crystal, symmetry, system, method, remark, result, measured
InGa4Sb2P3, Cm, -, hybrid DFT (HSE06), -, energy of formation -0.33 eV/atom, -
tetragonal SnAl₂Se, I4̄2d, -, DFT (r2SCAN), -, lowest optical phonon at the zone centre (negative if imaginary) 71.40 cm⁻¹; mean lattice thermal conductivity at 300 K 12.32 W/(m K); lattice thermal conductivity across the c axis at 300 K 12.75 W/(m K); lattice thermal conductivity along the c axis at 300 K 11.47 W/(m K); mean lattice thermal conductivity at 300 K with a single isotope of each element 12.84 W/(m K), -
chalcopyrite copper aluminum diselenide, -, -, DFT (r2SCAN), -, density 4.773 g/cm³; mean distance to the nearest neighbour 2.408 Å; lattice constant a 5.595 Å; lattice constant c 11.05 Å; mean distance from the Al site to its 4 nearest neighbours 2.404 Å, "density 4.7 g/cm³ (chalcopyrite), a = 5.604, c = 10.977 Å (chalcopyrite)"
tetragonal Cu₃GeS₄, I4̄2m, -, DFT (LDA), -, density of states within about 0.2 eV of the Fermi level 0.497 states/eV per atom, -
Hf2Ge2SeS, P4mm, -, hybrid DFT (HSE06), -, calculated band gap 0.00 eV, -
monoclinic Ta₂GaAlO₈, Cm, -, DFT (r2SCAN), without LO-TO splitting, top optical phonon 947 cm-1, -
In2Ga2S3Se, P3m1, -, PBEsol+D3(BJ), -, volume 23.1 Å³/atom, -
triclinic Na₂AsPS₄, P1, +2% axial strain in the [001] direction, DFT (r2SCAN), without LO-TO splitting, top optical phonon 509 cm-1, -
orthorhombic Al₃Cu₂AgZr₂Sc, Amm2, -, DFT (r2SCAN), -, energy of formation -0.42 eV/atom, -
BaNiRhGe2, I-4m2, -, vdW-DF3-opt1, -, volume 20.3 Å³/atom, -
orthorhombic AgLiPd₂Hf₂, Amm2, -, DFT (r2SCAN), -, density 11.02 g/cm³; mean distance to the nearest neighbour 2.755 Å; lattice constant a 4.855 Å; lattice constant b 4.873 Å; lattice constant c 8.721 Å; mean distance from the Hf site to its 10 nearest neighbours 2.851 Å, -
cubic Ga₃AlAu₄Mg₄, P4̄3m, -, SCAN, doubtful: it includes the strain energy of another functional's geometry, energy of mixing from MgAuGa and MgAuAl in the F-43m structure -1.206 meV/atom, -
AlBiO3, C2/m, +2% biaxial strain in the (001) plane, DFT-PBEsol, -, lowest optical phonon at the zone centre (negative if imaginary) 66.34 cm⁻¹, -
monoclinic In₂SeS, P2/m, -, DFT (r2SCAN), -, lowest optical phonon at the zone centre (negative if imaginary) 38.54 cm⁻¹, -
orthorhombic NiRhMo₂, Pmmm, -, DFT (LDA), -, bulk modulus 294 GPa, -
trigonal BiZnCsBr₆, P312, constrained to the CsCdBiBr₆ lattice, SOGGA, -, calculated band gap 3.28 eV, -
rhombohedral NiCo₃AgNb, R3m, "biaxial ε∥ = +1.5%, (0001) plane", DFT-PBEsol, -, "density of states within about 0.2 eV of the Fermi level 1.118 states/eV per atom; spin polarisation near the Fermi level -45.68 %; largest spin moment on one atom 0.869 μB; energy relative to the unstrained cell 7.419 meV/atom; mean in-plane stress, positive in tension 6.117 GPa", -
rhombohedral Zn₂HgMg₂Se₅, R3m, "[112̄0] axis strained by +3%, remaining dimensions unchanged", DFT (LDA), -, calculated smallest direct gap 0.293 eV, -
monoclinic MoRe₂S₃Se₂Te, Cm, -, r2SCAN+rVV10, -, volume 20.4 Å³/atom, -
trigonal HgCd₅Se₆, P3m1, -, hybrid DFT (HSE06), doubtful: it includes the strain energy of another functional's geometry, energy of formation -0.69 eV/atom, -
rhombohedral PtY₂Te, R3̄m, -, WC, -, density of states within about 0.2 eV of the Fermi level 0.583 states/eV per atom; mean Fermi velocity 3.468 10⁵ m/s, -
cubic SnNi₂V, Fm3̄m, constrained to the NbNi₂Sn lattice, LDA (VWN), -, net moment 0.18 μB/atom, -
rhombohedral SnCdPb₂Te₄, R3m, -, DFT (r2SCAN), -, hole mass (harmonic mean over directions) 0.243 m_e, -
orthorhombic TiHfZrO, Immm, -, DFT-PBEsol, -, calculated band gap 0.00 eV, -
trigonal TlSiS₃, P3̄1m, "+1.5% equibiaxial strain in (0001), other strain components zero", vdW-DF3-opt1, -, "energy relative to the unstrained cell 3.563 meV/atom; mean in-plane stress, positive in tension 1.782 GPa", -
orthorhombic GeNb₃C₃Sn, Pmm2, -, rVV10, -, energy of formation 0.21 eV/atom, -
tetragonal Bi₄Al₃Ga, P4̄m2, constrained to the GaAl₃Sb₄ lattice, sX-LDA, doubtful: the gap is so narrow that the bands may be crossed or inverted, calculated smallest direct gap 0.070 eV, -
tetragonal potassium azide (KN₃), P4/mmm, -, SevenNet-l3i5+D3(BJ) (machine-learned potential), -, elastic constant C44 1.51 GPa; Poisson's ratio (Hill average) 0.385, -
tetragonal RuNb, P4/nmm, -, LAK, -, volume 16.7 Å³/atom, RuNb (P4/mmm): volume 15.21 Å³/atom (diffraction)
HfZrN2O, I4mm, +1% uniaxial strain along [110], MACE-MPA-0 (machine-learned potential), -, volume 17.9 Å³/atom, -
monoclinic TaHfTiGe₆, P2, -, N12, -, volume 15.9 Å³/atom, -
tetragonal Rh₂ZrSc, P4/mmm, -, DFT (LDA), -, energy of formation -0.90 eV/atom, -